Task: estimate the RPBE result for anatase TiO2 (-2% biaxial strain parallel to (110)) (remark: without LO-TO splitting).
Answer: top zone-centre optical mode 602 cm-1
As measured, unstrained TiO2 (anatase, I41/amd) has a highest zone-centre phonon of 639 cm⁻¹ (powder, Raman).

Q: What does PBE give for V13MnCo12 [R-3m]?
A: The heat of formation is -0.17 eV atom⁻¹.

Q: What does SevenNet-0+D3(BJ) (machine-learned potential) give for BaMgTe2O7 [Ama2]?
A: The heat of formation is -1.92 eV atom⁻¹.

Task: estimate the MACE-MPA-0 (machine-learned potential) result for 4H-Ag [P63/mmc] (initial space group P63/mmc).
Answer: average volume per atom 18.0 Å3/atom
Experimentally, it has a volume of 18.04 Å³/atom (diffraction).

Task: estimate the LDA result for MoReS4 [P-6m2].
Answer: DOS within ~0.2 eV of E_F 0.611 states/eV per atom and maximum spin magnetic moment on a single atom 0.000 μB

Task: estimate the RPBE result for Mg3GaP [Pm-3m].
Answer: incompressibility 40 GPa

Task: estimate the PET-OMAD-S (machine-learned potential) result for LaSO [Cmce] (-1.5% biaxial strain parallel to (001)).
Answer: strain energy 3.433 meV atom⁻¹ and mean in-plane normal stress in the tension-positive convention -1.746 GPa

Task: estimate the PBEsol result for CdZnSi2O6 [C2/c].
Answer: ρ 4.839 g/cc, average nearest-neighbor distance ⟨d_NN⟩ 1.730 Å, cell parameter a 9.913 Å, lattice parameter b 9.033 Å, lattice constant c 5.349 Å and β angle of the conventional unit cell 109.0 degrees

Task: estimate the GW (G0W0@PBE) result for ordered Cd0.5Mg0.5F2 [Cmmm].
Answer: calculated lowest direct bandgap 7.835 eV

Q: What does PBEsol give for ordered Sc0.5Al0.5N [P3m1]?
A: The CBM effective mass is 1.03 m_0.

Task: estimate the LDA result for InPS4 [I-4].
Answer: reciprocal of the direction-averaged inverse hole effective mass 0.901 m_0

Q: What does r²SCAN+D3(BJ) give for Cd2AsCl [R3m]?
A: The average volume per atom is 28.7 Å3/atom.

Task: estimate the PBEsol result for Ti4MgZnS8 [F-43m] (on the lattice of Sc4MgZnS8).
Answer: average nearest-neighbor distance ⟨d_NN⟩ 2.462 Å and Ti-site bond length averaged over the 6 nearest neighbours 2.527 Å

Q: What does PBEsol give for NiMn [P4/mmm] (+1.5% uniaxial deformation along [001])?
A: The ⟨ε_⊥⟩ is -0.534 %.

Q: What does PBE give for IrCuF8 [Imm2] (ε = -2.25% along [100], all other strain components zero)?
A: The net spin moment is 0.20 Bohr magnetons per atom.

Task: estimate the PET-MAD-S 1.6 (machine-learned potential) result for V6CN5 [P2/m].
Answer: frequency of the lowest Γ-point optical mode (negative values denote imaginary frequencies) -298.2 cm-1

Q: What does HSE06@PBE give for Ga3P2As [P3m1] (+2.25% uniaxial deformation along [0001])?
A: The calculated energy band gap is 1.89 eV.

Task: estimate the PBEsol result for CdZn2S3 [P3m1].
Answer: calculated energy band gap 1.41 eV

Q: What does PBEsol give for ordered Ge0.5Si2.5N4 [Pm] (+2.4% equibiaxial strain in (010), other strain components zero)?
A: The mean in-plane normal stress in the tension-positive convention is 12.55 GPa.

Task: estimate the PBE+D3(BJ) result for TiWMo2Se6Te2 [Cm].
Answer: average volume per atom 21.1 Å3/atom

Q: What does PBEsol give for a sheet of GaTe (+1% biaxial strain in its plane) (remark: without LO-TO splitting)?
A: The top zone-centre optical mode is 286 cm-1.

Task: estimate the r2SCAN result for Mo6AlSi [Pm-3].
Answer: DOS within ~0.2 eV of E_F 0.490 states/eV per atom

Q: What does PBE+D3(BJ) give for AlB7As8 [Imm2]?
A: The heat of formation is 0.54 eV atom⁻¹.

Q: What does GFN1-xTB (tight binding) give for WMoS2Se2 [P3m1] (+4.5% equibiaxial strain in (0001), other strain components zero)?
A: The frequency of the lowest Γ-point optical mode (negative values denote imaginary frequencies) is 15.99 cm-1.

Q: What does revPBE+D3(BJ) give for a nanosheet of O3Br?
A: The CBM effective mass is 3.01 m_0.

Task: estimate the r2SCAN result for Tl2CsScF6 [I4/m] (at 4 GPa) (remark: doubtful).
Answer: reciprocal of the direction-averaged inverse hole effective mass 1.998 m_0

Q: What does EAM (force field) give for FePtNi6 [Pmm2]?
A: The Hill shear modulus is 65.05 GPa and the E_Hill is 174.1 GPa.

Task: estimate the MACE-MPA-0 (machine-learned potential) result for CoAl5 [P4/mmm].
Answer: C44 31.45 GPa, VRH Poisson's ratio 0.330, longitudinal wave velocity of the polycrystalline aggregate 6.398 km/s, aggregate shear-wave velocity V_S 3.223 km/s and Debye characteristic temperature from elastic data 438.8 K

Task: estimate the r2SCAN result for RuO4 [C2/c] (-0.75% biaxial strain parallel to (100)).
Answer: CBM effective mass 2.33 m_0

Q: What does PET-OMAD-S (machine-learned potential) give for Cs6OBr4 [R-3c] (+0.8% biaxial strain in the (0001) plane)?
A: The average volume per atom is 41.8 Å3/atom.

Q: What does PBEsol give for Ti4Ru5Ni [P4/mmm] (-1% biaxial strain parallel to (110))?
A: The average volume per atom is 13.6 Å3/atom.

Task: estimate the revPBE result for BaAl2SnO6 [R32] (at 4 GPa).
Answer: average volume per atom 11.3 Å3/atom